Calculated properties

compound; symmetry; case; functional; remark; result; expt.
VGeBi; I4mm, no. 107; -; r²SCAN; without LO-TO splitting; ω_max(Γ) 243 1/cm; -
BaPb₅Sr₂Ta₄O₁₈; P6̄, no. 174; -; HSE06; -; ΔHf -2.4 eV atom⁻¹; -
V₃S₂; I4/mmm, no. 139; -; rVV10; -; volume per atom 15 A^3/atom; -
Mg₃Lu; Fm3̄m, no. 225; -; SevenNet-0 (machine-learned potential); without LO-TO splitting; ω_max(Γ) 188 1/cm; -
TaNbRu₂; P4/mmm, no. 123; -; rSCAN; -; "D(E) averaged from about 0.2 eV below to about 0.2 eV above EF 0.811 states/eV per atom; avg. Fermi velocity vF 4.222 10⁵ m/s"; -
TiAs2O6F2; P-3; on the lattice of TiP2O6F2; r2SCAN+D3(BJ); -; lowest ω_opt(Γ) (< 0 if imaginary) 97.15 1/cm; -
LaCuO; P4/nmm, no. 129; -; PBEsol; -; volume per atom 19 A^3/atom; -
platinum dioxide; R3̄m, no. 166; -; LDA+U; -; lowest ω_opt(Γ) (< 0 if imaginary) 526.4 1/cm; -
InGaSb₂; P3m1, no. 156; -; PBEsol; -; incompressibility 46 GPa; -
AgScMnCl₆; P312, no. 149; -; HSE06; -; calculated band gap 4.0 eV; -
Nb4Au; I4/m; -; PET-OMAD-S (machine-learned potential); without LO-TO splitting; ω_max(Γ) 203 1/cm; -
rhombohedral β-CuCNS; -; -; MACE-MPA-0 (machine-learned potential); -; volume per atom 18 A^3/atom; CuCNS (Pbca): volume 16.53 Å³/atom (diffraction)
Al₂AsSb; R3m, no. 160; -; r2SCAN+D3(BJ); -; mh* (harmonic average over directions) 0.227 m_0; -
GaB2P3; P3m1; at 4 GPa; r²SCAN; -; "unit-cell parameter a 3.375 Å; unit-cell edge length c 8.454 Å; mass per unit volume 3.670 g/cm^3; mean nearest-neighbour distance 2.006 Å; shortest center-to-vertex distance in the P coordination polyhedron 1.944 Å; maximum first-shell bond length around phosphorus 2.043 Å"; -
SrScAu₂Ga₂; P3̄m1, no. 164; -; LDA; -; D(E) averaged from about 0.2 eV below to about 0.2 eV above EF 0.487 states/eV per atom; -
Hg₂Mg₂Se₃Te; P4̄m2, no. 115; (100) biaxial strain, ε = +0.8%; PBEsol; -; lowest ω_opt(Γ) (< 0 if imaginary) 16.69 1/cm; -